First-principles data

When the (11-20) surface of PbGeCSi (space group P3m1) (5.7 Å film) is calculated with LDA, the density of states within about 0.2 eV of the Fermi level is 0.457 states/eV per atom.
We ran revPBE on an As$_\text{C}$ center (3-fold site) in NbSiC$_2$ (space group R3m) (1/14 substitution) and found that its density of states within about 0.4 eV of the Fermi level is 0.378 states/eV per atom.
When the Pb$_2$SnSe$_3$ (100) surface (space group Immm) (t$_{film}$ = 6.4 Å) is calculated with GGA-PBE (remark: doubtful: it includes the strain energy of another functional's geometry), the surface energy is 0.46 J/m2.
We ran LDA on Au$_3$AgIn (space group P3m1) and found that its density of states within about 0.2 eV of the Fermi level is 0.327 states/eV per atom.
We ran LDA on an ultrathin sheet of ordered SnS$_{1.5}$Se$_{0.5}$ (space group C2/m) (N = 2 layers) and found that its electron affinity is 5.51 eV.
When CoNi$_2$Si$_3$Ge$_3$ (space group Imm2) is calculated with MACE-MPA-0 (machine-learned potential), the shear modulus (Hill average) is 43.47 GPa, the Young's modulus (Hill average) is 118.0 GPa, the highest zone-centre vibration of the computed cell is 307.3 cm⁻¹, the energy of mixing from CoNi2Si6 and CoNi2Ge6 in the Immm structure is 44.08 meV/atom, the Poisson's ratio (Hill average) is 0.358 and the longitudinal speed of sound in a polycrystal is 5.672 km/s.
We ran GGA-PBEsol on hcp Sc (space group P63/mmc) and found that its density of states within about 0.4 eV of the Fermi level is 1.699 states/eV per atom.
We ran GGA-PBEsol on a slab cut parallel to the (001) plane of CoFe (parent-cubic {110} orientation, thickness of about 8 Å, with replacement of the outermost iron by ruthenium) and found that its magnetic moment is 0.93 μB/atom.
When a neutral Va$_\text{O}$ center (site 3 of 4) in ordered Cd$_{0.25}$Zn$_{0.75}$O (space group P3m1) (supercell of 32 atoms) is calculated with LDA, the mean outward shift of the defect site's first shell of neighbours is -0.175 Å and the largest shift of a host atom is 0.298 Å.
We ran PET-OMAD-S (machine-learned potential) on a neutral Cd$_\text{Zn}$ center in ordered Zn$_{0.25}$Cd$_{0.75}$Te (space group P$\bar{4}$3m) (relative to the pure elements, supercell of 32 atoms) and found that its formation energy is 0.02 eV.
When the 4H-Ge (0001) surface (space group P6$_3$/mmc) (13.3 Å film with H-terminated surfaces) is calculated with GGA-PBEsol, the surface energy relative to the bulk and H2 molecules is 0.194 J/m².
We ran revPBE on TaNbW$_2$S$_8$ (space group P1) (remark: doubtful) and found that its density of states within about 0.4 eV of the Fermi level is 0.407 states/eV per atom.
When CdGeN$_2$ (space group P3m1) is calculated with PW91 (remark: doubtful: it includes the strain energy of another functional's geometry), the formation energy is 0.23 eV/atom.
When an ultrathin sheet of InGaSSe (space group R3m) (N = 2 layers) is calculated with HSE06@PBE, the electron affinity is 4.38 eV.
We ran r2SCAN+rVV10 on TiFe (space group Pm$\bar{3}$m) and found that its density of states within about 0.2 eV of the Fermi level is 0.202 states/eV per atom and its mean Fermi velocity is 5.309 10⁵ m/s.
When a (10-10) film of KSnAs (about 7 Å thick, with Bi for the outermost As) is calculated with GGA-PBEsol, the mean distance to the nearest neighbour is 2.935 Å, the height between the outermost atoms is 6.959 Å and the distance from a replaced site to the nearest atom of the rest of the film is 3.015 Å.
When CoCu$_3$ (space group Pm$\bar{3}$m) is calculated with AM05 (remark: doubtful: it includes the strain energy of another functional's geometry), the energy of mixing from Co and Cu in the Fm-3m structure is 191.8 meV/atom.
When ordered Mg$_2$Si$_{0.5}$Ge$_{0.5}$ (space group P4/mmm) is calculated with HSE03, the calculated smallest direct gap is 0.369 eV.
We ran GGA-PBEsol on Ti$_2$TaAl$_3$ (space group Pmmm) and found that its bulk modulus is 136 GPa.
When the CaHfO$_2$F$_2$ (11$\bar{2}$0) surface (space group R3m) (t$_{film}$ = 7.4 Å) is calculated with GGA-PBE (remark: doubtful), the calculated smallest direct gap is 4.055 eV.
We ran LDA on a neutral Br vacancy (site 2 of 2) in Ru2Cl3Br3 (space group Amm2) (32-atom cell, from the pure elements) (remark: doubtful: it includes the strain energy of another functional's geometry) and found that its formation energy is 2.83 eV.
We ran GGA-PBEsol on ordered WGe$_{0.5}$Si$_{1.5}$ (space group Amm2) and found that its shear modulus (Hill average) is 187.4 GPa and its Young's modulus (Hill average) is 438.8 GPa.
When spinel Y2CdSe4 (space group Fd-3m) is calculated with LDA (remark: doubtful: it includes the strain energy of another functional's geometry), the formation energy is -1.49 eV/atom.
When the (100) surface of CoAgIr (space group Imm2) (5.4 Å film) is calculated with GGA-PBEsol, the surface energy is 2.35 J/m2.
We ran WC on a W$_\text{Ti}$ center in K2PtCl6-type Rb$_2$TiCl$_6$ (1/4 substitution) and found that its net spin moment of the cell is 2 μB and its largest spin moment on one atom is 1.267 μB.
We ran r²SCAN on an ultrathin sheet of ZrPtSe$_4$ (space group P2/m) (N = 4 layers) (remark: doubtful: the cells may differ in a second way, such as a distortion that only some of them made, so their differences needn't come from the stated change) and found that its electron affinity is 4.95 eV.
When alpha-quartz SiO2 (space group P3121) is calculated with GGA-PBEsol, the volume is 12.9 Å³/atom. Experiment gives SiO2 (P3121) a volume of 12.56 Å³/atom (diffraction).
When the ordered InP$_{0.8}$As$_{0.2}$ (11$\bar{2}$0) surface (space group R3m) (t$_{film}$ = 4.2 Å) is calculated with r²SCAN, the calculated smallest direct gap is 2.146 eV.
When ScIn3O6 (space group R32) is calculated with MACE-MPA-0 (machine-learned potential), the shear modulus (Hill average) is 64.65 GPa, the Young's modulus (Hill average) is 170.5 GPa, the elastic constant C11 is 264.7 GPa, the elastic constant C12 is 133.7 GPa, the elastic constant C13 is 104.5 GPa and the elastic constant C33 is 213.7 GPa.
When the ordered ZnS$_{0.75}$Te$_{0.25}$ (11$\bar{2}$0) surface (space group P3m1) (t$_{film}$ = 3.9 Å) is calculated with RPBE, the electron affinity is 2.51 eV.
We ran GGA-PBEsol on the RhGe (100) surface (space group Pnma) (t$_{film}$ = 5.7 Å) and found that its work function is 4.85 eV.
When a Pb$_\text{In}$ center in InAl$_2$P$_2$As (space group P3m1) (1/4 substitution) is calculated with HSE, the calculated gap between filled and empty levels is 0.000 eV.